Computed values

NaMgAs (P4/nmm, no. 129)
functional: PET-OMAD-S (machine-learned potential)
remark: without LO-TO splitting
top optical phonon: 309 cm-1

HfNbC2 (P4/mmm, no. 123)
functional: DFT-r2SCAN
energy of formation: -0.92 eV/atom

Al2PSb (P-4m2), at 4 GPa
functional: PBE0@PBE
calculated smallest direct gap: 1.818 eV

ordered Mg0.5Cd0.5S (P-4m2, no. 115), biaxially strained by +2% in the (001) plane
functional: GW (G0W0 from PBE)
calculated band gap: 3.32 eV

K2NaRhF6 (Fm-3m, no. 225)
functional: DFT-r2SCAN
volume: 14.4 Å³/atom
observed: volume = 14.62 Å³/atom (diffraction)

KLaS2 (R-3m), at 1.5 GPa
functional: DFT-PBEsol
lowest optical phonon at the zone centre (negative if imaginary): 104.8 cm⁻¹
mean lattice thermal conductivity at 300 K: 4.733 W/(m K)
lattice thermal conductivity across the c axis at 300 K: 5.721 W/(m K)
lattice thermal conductivity along the c axis at 300 K: 2.756 W/(m K)
mean lattice thermal conductivity at 300 K with a single isotope of each element: 4.760 W/(m K)

Ti2CN (R3m)
functional: PET-OMat-S (machine-learned potential)
energy of formation: -0.88 eV/atom

MoSi2-type Ti2Pd, biaxially strained by +1.5% in the (001) plane
functional: MACE-MPA-0 (machine-learned potential)
lowest optical phonon at the zone centre (negative if imaginary): 151.6 cm⁻¹

cubic cadmium selenide (F-43m, no. 216), biaxially strained by +1.6% in the (001) plane
functional: Stillinger-Weber (force field)
volume: 28.2 Å³/atom
observed: unstrained CdSe (P63mc): volume = 28.05 Å³/atom (diffraction)

LiZn3 (P63/mmc, no. 194)
functional: PET-OMAD-S (machine-learned potential)
remark: doubtful: the cell and its end members may not have kept one structure
energy of mixing from Li and Zn in the P63/mmc structure: -168.4 meV/atom

Sc2BC2 (I4/mmm, no. 139)
functional: DFT-r2SCAN
volume: 11.8 Å³/atom

Ti3Pt (Pm-3n)
functional: DFT-PBE
density of states within about 0.2 eV of the Fermi level: 1.247 states/eV per atom

fcc calcium (Fm-3m, no. 225)
functional: MEAM (force field)
volume: 43.4 Å³/atom
observed: volume = 43.63 Å³/atom (299 K, diffraction)

AlH3 (R-3c)
functional: DFT (LDA)
volume: 7.8 Å³/atom
observed: AlH3 (Pnnm): volume = 9.52 Å³/atom (293 K, diffraction)

ordered K0.75Na1.25S (P-43m, no. 215)
functional: DFT-PBEsol
mean electronic relative permittivity: 3.458
long-wavelength refractive index (mean over directions): 1.860
birefringence (extraordinary less ordinary index): 0.000

ordered Ga0.5Al0.5Sb (P-4m2, no. 115), at a pressure of 4 GPa
functional: PET-OMAD-S+D3(BJ) (machine-learned potential)
remark: without LO-TO splitting
top optical phonon: 360 cm-1

zinc-blende aluminum phosphide, biaxially strained by +3% in the (001) plane
functional: TPSS
hole mass (harmonic mean over directions): 0.349 m_e
energy relative to the unstrained cell: 14.03 meV/atom
mean in-plane stress, positive in tension: 3.547 GPa

antifluorite rubidium selenide (Fm-3m, no. 225), biaxially strained by -0.75% in the (001) plane
functional: DFT-PBEsol
mean electron mass: 0.31 m_e

MoRuRhAl (P4mm)
functional: DFT-PBEsol
lowest optical phonon at the zone centre (negative if imaginary): 142.6 cm⁻¹

CdCl2-type cadmium bromide
functional: PBE+D3(BJ)
remark: doubtful
lattice thermal conductivity along the c axis at 300 K: 0.644 W/(m K)

NiCuAl2 (P4/mmm, no. 123)
functional: DFT (LDA)
volume: 11.9 Å³/atom

BN (F-43m), +1.2% uniaxial strain along [110]
functional: DFT (LDA)
hole mass (harmonic mean over directions): 0.575 m_e
energy relative to the unstrained cell: 2.353 meV/atom
uniaxial stress, positive in tension: 10.81 GPa

WMo2 (P-3m1, no. 164)
functional: DFT-PBEsol
resistivity from phonons at 300 K (in the basal plane): 5.443 μΩ cm
resistivity from phonons at 300 K (along c): 5.223 μΩ cm
electron-phonon coupling constant λ: 0.365
electrons' mean free path at 300 K: 13.85 nm

TiWRuC (P-6m2, no. 187)
functional: LAK
remark: doubtful: it includes the strain energy of another functional's geometry
energy of formation: -0.35 eV/atom